Crystal & Space group & System & Functional & Atomic volume [Å³/atom] & measured \\
\hline
Cu₄GeS₆Si & P1 & - & DFT-r2SCAN & 17.8 & - \\
Co4SiGe & Pmn21 & - & r2SCAN+rVV10 & 10.8 & - \\
BaCaTi2O6 & Amm2 & +3% biaxial strain in the (010) plane & MACE-MPA-0 (machine-learned potential) & 13.3 & - \\
N2O & Pnma & - & HSE06+D3 & 16.1 & - \\
AgPt₇ & Fm3̄m & - & DFT-r2SCAN & 15.4 & - \\
CuMg₃N₈Ti₄ & P1 & - & PET-MAD-S 1.6 (machine-learned potential) & 11.3 & - \\
F₆FeGaIn & C2 & parallel spin alignment & DFT-r2SCAN & 16.2 & - \\
rocksalt SeSn & - & - & DFT-PBEsol & 26.3 & volume = 27.27 Å³/atom (diffraction) \\
MoSe₂ & C2/m & - & vdW-DF2 & 23.8 & - \\
ZnSbAs & P3m1 & -1.5% biaxial strain in the (0001) plane & PET-OMAD-S (machine-learned potential) & 20.8 & - \\
O₄SiSn & Cc & - & DFT-PBEsol & 16.6 & - \\
C₄H₈N₁₀O₈ & P1̄ & - & r2SCAN+D3(BJ) & 9.5 & volume = 9.79 Å³/atom (296 K, diffraction) \\